First-principles data

| Formula | Symmetry | System | expt. | Functional | Remark | Result |
|---|---|---|---|---|---|---|
| elpasolite F₆NaRb₂Y | - | - | - | PET-MAD-S 1.6+D3(BJ) (machine-learned potential) | - | GH 20.70 GPa; E_VRH 53.26 GPa; elastic constant C11 83.43 GPa; elastic constant C12 20.57 GPa; elastic constant C44 15.56 GPa; Hill-averaged Poisson ratio 0.286 |
| Fe₂Ga₂O₈Si | C2/m, monoclinic | - | - | PBE+U | - | unit cell dimension a 12.60 Å; lattice parameter b 2.997 Å; c 9.487 Å; lattice angle β of the conventional cell 126.0 deg |
| CHf | P6₃/mmc, hexagonal | - | CHf (Fm-3m): bulk modulus = 241 GPa (298 K) | DFT-PBE | - | bulk modulus 189 GPa |
| B₃O₁₀SbZn₄ | Cm, monoclinic | - | - | MACE-MPA-0 (machine-learned potential) | - | heat of formation -1.92 eV per atom |
| IrRu₄ | Cm, monoclinic | +1.5% uniaxial strain along [010] | - | DFT-PBEsol | - | longest Ir–X distance (X = first-shell neighbor) 2.740 Å; avg. transverse strain εT -0.345 % |
| C₃GeSn₄ | P4̄3m, cubic | - | - | DFT (LDA) | without LO-TO splitting | top zone-centre optical mode 534 cm⁻¹ |
| LiBiCr4O8 | I-4m2 | +3.6% uniaxial strain along [100], other dimensions held | - | DFT-PBEsol | - | theoretical E_gap 0.93 eV |
| TiAl | P-6m2 | -0.8% biaxial strain in the (11-20) plane | - | DFT-PBE | - | min. optical phonon freq. at Γ (imag. as negative) 174.9 cm⁻¹ |
| PtNiSi2 | Pmn21 | +3% biaxial strain in the (010) plane | - | DFT-PBEsol | - | volume 13.9 Å³ per atom |
| La₂LuO₆Y | P3m1, trigonal | - | - | MACE-MPA-0+D3(BJ) (machine-learned potential) | - | volume 14.5 Å³ per atom |
| 1T-SSeSn | - | - | - | optB88-vdW | - | volume 25.4 Å³ per atom |
| GeN₄SiZn₂ | Pc, monoclinic | +1.5% biaxial strain in the (010) plane | - | HSE06@PBE | - | theoretical smallest valence-to-conduction band gap at the same k-point 3.977 eV |
| GePt | F4̄3m, cubic | - | - | DFT-PBEsol | - | density 10.39 g/cm³; average nearest-neighbor distance 2.404 Å; unit cell dimension a 5.552 Å; ⟨d⟩ from the Pt site to its 4 NNs 2.404 Å |
| GeO₄Ti | P312, trigonal | +1% biaxial strain in the (0001) plane, other dimensions held | - | DFT-PBEsol | doubtful | reciprocal of the direction-averaged inverse hole effective mass 2.461 m_0 |
| LaAgOS | P4/nmm | - | - | HSE06@PBE | - | theoretical E_gap 2.51 eV |
| ilmenite NiO₃Ti | R3̄, rhombohedral | +2.4% uniaxial strain along [1-100], other dimensions held | unstrained NiO3Ti (R-3): ordered moment = 2.25 μB (powder, for Ni, neutron diffraction) | PBE+U | - | highest spin moment of any atom 1.751 μB |
| AgSeTl | P4/mmm, tetragonal | at 15 GPa | AgSeTl (Pnma) at ambient pressure: volume = 25.11 Å³/atom (diffraction) | WC | - | volume 22.8 Å³ per atom |
| BGaK₂O₄ | F4̄3m, cubic | at 2.5 GPa | - | PET-OMAD-S (machine-learned potential) | - | min. optical phonon freq. at Γ (imag. as negative) -218.4 cm⁻¹ |
| HfS₄Zr | - | isolated sheet, +3% biaxial strain in its plane | - | DFT-PBEsol | - | electron affinity 5.16 eV |
| Zn6SSe5 | R3 | - | - | DFT-PBEsol | - | elastic constant C13 38.90 GPa; elastic constant C33 127.8 GPa; elastic constant C44 24.25 GPa; Hill-averaged Poisson ratio 0.310; longitudinal wave speed cL in a polycrystal 4.504 km/s; isotropic aggregate VS 2.363 km/s |
| Al₂CoCu | R3m, rhombohedral | +3% biaxial strain in the (10-10) plane, other dimensions held | - | MACE-MPA-0 (machine-learned potential) | - | strain energy Es 18.49 meV/atom; direction-averaged in-plane stress σip (positive for tension) 6.753 GPa |
| Cl₄Zr | P2/c, monoclinic | +0.75% biaxial strain in the (010) plane | - | PBE+D3(BJ) | - | theoretical E_gap 3.58 eV |
| rhombohedral CsGeCl3 | R3m | -1.5% biaxial strain in the (0001) plane | - | WC | - | strain energy Es 1.895 meV/atom; direction-averaged in-plane stress σip (positive for tension) -0.508 GPa |
| Sb₂SeTe₂ | - | isolated sheet, +2.4% biaxial strain in its plane | - | DFT (LDA) | without LO-TO splitting | top zone-centre optical mode 177 cm⁻¹ |